Calculated properties

Compound, Space group, measured, Theory, Result
alpha-Hf, -, volume = 22.38 Å³/atom (diffraction), PET-OMAD-S (machine-learned potential), atomic volume 21.7 Å³/atom
Ru3Pt, "P-6m2, hexagonal", -, DFT (LDA), electronic density of states near the Fermi level (within about 0.2 eV) 0.789 states/eV per atom; average vF 5.133 10⁵ m/s
face-centered cubic Ag, -, resistivity = 1.6 μΩ cm (300 K), DFT-PBEsol, electrical resistivity at 300 K 1.6 μΩ·cm
RhAgCu2, "P3m1, trigonal", -, DFT-r2SCAN, formation energy per atom 0.14 eV atom⁻¹